Calculated properties

EuPbS2 (R-3m) by SevenNet-0 (machine-learned potential) -> elastic constant C44 34.59 GPa, Poisson's ratio (Hill average) 0.284, longitudinal speed of sound in a polycrystal 3.525 km/s, transverse speed of sound in a polycrystal 1.935 km/s, elastic Debye temperature 214.5 K
TaSi3C4 (P3m1, #156) by PET-MAD-S 1.6 (machine-learned potential) -> elastic constant C44 96.46 GPa, Poisson's ratio (Hill average) 0.235, longitudinal speed of sound in a polycrystal 8.225 km/s, transverse speed of sound in a polycrystal 4.843 km/s, elastic Debye temperature 712.5 K
GaB3P4 (P-43m, #215) by SCAN -> elastic constant C44 141.0 GPa, Poisson's ratio (Hill average) 0.140, Vickers hardness (empirical estimate) 18.14 GPa, longitudinal speed of sound in a polycrystal 9.110 km/s, transverse speed of sound in a polycrystal 5.893 km/s, elastic Debye temperature 807.2 K
GaAlAsSb (P3m1, #156) by PW91 (remark: doubtful) -> elastic constant C44 26.09 GPa, Poisson's ratio (Hill average) 0.266, Vickers hardness (empirical estimate) 4.407 GPa, longitudinal speed of sound in a polycrystal 4.504 km/s, transverse speed of sound in a polycrystal 2.544 km/s, elastic Debye temperature 280.8 K
ZrSi5N8 (I-4, #82) by GFN1-xTB (tight binding) (remark: doubtful: the cell is unstable against strain in DFT) -> elastic constant C44 74.84 GPa
Nb3Fe3Ga2C2 (P-4m2) by MACE-MPA-0 (machine-learned potential) -> elastic constant C44 55.72 GPa
InBSb2 (R3m) by PET-OMat-S (machine-learned potential) -> elastic constant C44 18.22 GPa, Poisson's ratio (Hill average) 0.352, Vickers hardness (empirical estimate) 2.320 GPa, longitudinal speed of sound in a polycrystal 3.376 km/s, transverse speed of sound in a polycrystal 1.612 km/s, elastic Debye temperature 182.4 K
Pd (palladium) (Fm-3m, #225) by WC -> elastic constant C44 84.01 GPa, Poisson's ratio (Hill average) 0.372, longitudinal speed of sound in a polycrystal 4.790 km/s, transverse speed of sound in a polycrystal 2.162 km/s, elastic Debye temperature 296.3 K; vs lab value: C44 = 71.7 GPa (fcc, 298 K), Poisson's ratio = 0.39 (polycrystal, 295 K), longitudinal speed of sound = 4540 m/s, or 4.54 km/s (fcc, 293 K), transverse speed of sound = 1932 m/s (polycrystal, 293 K), Debye temperature = 283 K (calorimetric, low-temperature specific heat)
PtCu2O4 (I4_1/a, #88) by PET-MAD-S 1.6 (machine-learned potential) -> elastic constant C44 28.35 GPa, Poisson's ratio (Hill average) 0.340, longitudinal speed of sound in a polycrystal 4.728 km/s, transverse speed of sound in a polycrystal 2.329 km/s, elastic Debye temperature 353.1 K
β-potassium bismuth sulfide by MACE-MPA-0+D3(BJ) (machine-learned potential) -> elastic constant C44 29.80 GPa, Poisson's ratio (Hill average) 0.252, longitudinal speed of sound in a polycrystal 3.834 km/s, transverse speed of sound in a polycrystal 2.208 km/s, elastic Debye temperature 244.4 K
CsKClI (R3m, #160) by PET-MAD-S 1.6 (machine-learned potential) -> elastic constant C44 11.28 GPa, Poisson's ratio (Hill average) 0.283, longitudinal speed of sound in a polycrystal 2.641 km/s, transverse speed of sound in a polycrystal 1.453 km/s, elastic Debye temperature 137.6 K
HfZr2Ti3N6 (P3m1) by SevenNet-0 (machine-learned potential) -> elastic constant C44 153.8 GPa, Poisson's ratio (Hill average) 0.320, longitudinal speed of sound in a polycrystal 7.433 km/s, transverse speed of sound in a polycrystal 3.827 km/s, elastic Debye temperature 576.0 K
Fe13Mn3 (P4/mmm, #123) by PET-OMat-S (machine-learned potential) -> elastic constant C44 109.2 GPa, Poisson's ratio (Hill average) 0.268, longitudinal speed of sound in a polycrystal 5.633 km/s, transverse speed of sound in a polycrystal 3.172 km/s, elastic Debye temperature 468.9 K
In2PAs (P3m1) by SevenNet-0 (machine-learned potential) -> elastic constant C44 20.10 GPa, Poisson's ratio (Hill average) 0.306, Vickers hardness (empirical estimate) 3.366 GPa, longitudinal speed of sound in a polycrystal 3.994 km/s, transverse speed of sound in a polycrystal 2.112 km/s, elastic Debye temperature 231.8 K
GeSSe (P3m1, #156) by DFT-LDA -> elastic constant C44 11.61 GPa, Poisson's ratio (Hill average) 0.286
Hf2S3Se (P3m1, #156) by PET-OMat-S+D3(BJ) (machine-learned potential) -> elastic constant C44 14.65 GPa, Poisson's ratio (Hill average) 0.220